Simulation summary

Formula; Space group; System; Functional; Remark; Result; measured
CaC₂-II; -; -; optB88-vdW; -; volume 16.1 Å³ per atom; CaC2 (P-1): volume 16.32 Å³/atom (diffraction)
Co₅SbTe₂; I4/mmm; -; HSE06 hybrid DFT; -; density of states within about 0.2 eV of the Fermi level 0.160 states/eV per atom; -
PdSe₂; Pbca; under uniaxial strain of -1% in the [100] direction; optB86b-vdW; -; "energy relative to the unstrained cell 0.252 meV/atom; uniaxial stress, positive in tension -0.408 GPa"; -
ordered Mg₀.₂₅Hg₀.₇₅S₀.₅Te₀.₅; R3m; -2% biaxial strain parallel to (0001); DFT (PBEsol); -; calculated band gap 0.00 eV; -
WTlLu₅O₁₂; P1; -; DFT (PBEsol); -; "lowest optical phonon at the zone centre (negative if imaginary) 67.68 cm⁻¹; mean electronic relative permittivity 5.104; long-wavelength refractive index (mean over directions) 2.259"; -
In₂ScYN₄; C2/m; -; DFT (PBEsol); -; electron effective mass 0.21 electron masses; -
YSc₅O₉; P31m; -; DFT (PBEsol); -; volume 11.2 Å³ per atom; -
SnCu₂MgTe₄; I4̄2m; -; r2SCAN meta-GGA; doubtful; electron effective mass 0.08 electron masses; -
ordered Ga₀.₅Al₀.₅P₀.₂₅As₀.₇₅; Fmm2; +1.5% biaxial strain parallel to (001); OFR2; -; "energy relative to the unstrained cell 3.665 meV/atom; mean in-plane stress, positive in tension 1.749 GPa"; -
RhLa₂; Fm3̄m; -; r2SCAN meta-GGA; -; formation energy -0.54 eV per atom; -
HfGeO₄; I4₁/amd; -; mBJ; -; electron effective mass 0.55 electron masses; -
Ba2CuAu; P63/mmc; -; HSE06 hybrid DFT; -; "elastic constant C33 22.29 GPa; elastic constant C44 4.37 GPa; highest zone-centre vibration of the computed cell 125.5 cm⁻¹; energy of mixing from BaCu and BaAu in the P63/mmc structure -44.35 meV/atom; Poisson's ratio (Hill average) 0.308; longitudinal speed of sound in a polycrystal 2.249 km/s"; -
Ti₂As; I4/mmm; -; r2SCAN meta-GGA; -; lowest optical phonon at the zone centre (negative if imaginary) 122.1 cm⁻¹; -
AlIn₆Sb₇; I4̄m2; -; PET-MAD-S 1.6 (machine-learned potential); -; formation energy -0.24 eV per atom; -
CoRhCaP₂; I4̄m2; [110]–[001] shear strain: +3%; DFT-LDA; -; magnetic moment 0.12 μB per atom; -
ordered HgS₀.₇₅Te₀.₂₅; Cm; -; rVV10; doubtful: it includes the strain energy of another functional's geometry; formation energy -0.09 eV per atom; -
Bi₂SeO₆; Ccce; -; MACE-MPA-0 (machine-learned potential); without LO-TO splitting; highest zone-center phonon 773 cm⁻¹; -
alpha-GaAgO₂; R3̄m; uniaxially strained by +2% along [112̄0], zero transverse strain; GW (G0W0@HSE06); -; calculated smallest direct gap 3.758 eV; unstrained GaAgO2 (β, Pna21): band gap 2.1 eV
ordered In₀.₂Ga₀.₄Al₀.₄As; Imm2; -; HSE06 hybrid DFT; -; calculated smallest direct gap 1.647 eV; -
Nb₃Se; Pm3̄n; -; HSE06 hybrid DFT; -; bulk modulus 181 GPa; -
GeBiTe3; R-3; -; HSE06+D3(BJ); -; calculated smallest direct gap 0.645 eV; -
Ba4SrAu2S7O; Cm; +1.5% biaxial strain in the (100) plane; HSE06 hybrid DFT; -; lowest optical phonon at the zone centre (negative if imaginary) 42.72 cm⁻¹; -
Fr2Na3BrCl4; Cm; -; HSE06 hybrid DFT; doubtful: it includes the strain energy of another functional's geometry; energy of mixing from Fr2Na3Br5 and Fr2Na3Cl5 in the C2/m structure 3.292 meV/atom; -
CuAuCs₄As₂; C2/m; under uniaxial strain of -1.5% in the [100] direction; PET-MAD-S 1.6 (machine-learned potential); -; "energy relative to the unstrained cell 0.595 meV/atom; uniaxial stress, positive in tension -0.345 GPa"; -
IrCuGaAl; Cmme; -; DFT (PBEsol); -; bulk modulus 191 GPa; -
InV₃; Pm3̄n; at the lattice parameters of Ta₃In; HSE06 hybrid DFT; -; "density of states within about 0.2 eV of the Fermi level 0.392 states/eV per atom; spin polarisation near the Fermi level -14.05 %; largest spin moment on one atom 1.306 μB"; -
TaRuVO₆; P4₂nm; -; DFT (PBEsol); -; volume 10.5 Å³ per atom; -
BiRb₂SbO₄; C2; under uniaxial strain of -3% in the [100] direction; CHGNet 0.3.0+D3(BJ) (machine-learned potential); -; volume 20.3 Å³ per atom; -
CoMn; P4/mmm; -; PBEsol+DMFT; -; "largest lasting moment of a d shell in the paramagnet 2.773 μB; largest instantaneous moment of a d shell 3.189 μB"; -
ordered Al₂Se₁.₅S₁.₅; Cm; -; TASK; doubtful; electron effective mass 0.43 electron masses; -
Ir₃BaB₂; P6/mmm; -; RPA@r2SCAN; doubtful: it includes the strain energy of another functional's geometry; formation energy -0.40 eV per atom; -
rutile VO₂; P4₂/mnm; -; HSE06 hybrid DFT; -; lowest optical phonon at the zone centre (negative if imaginary) -159.6 cm⁻¹; -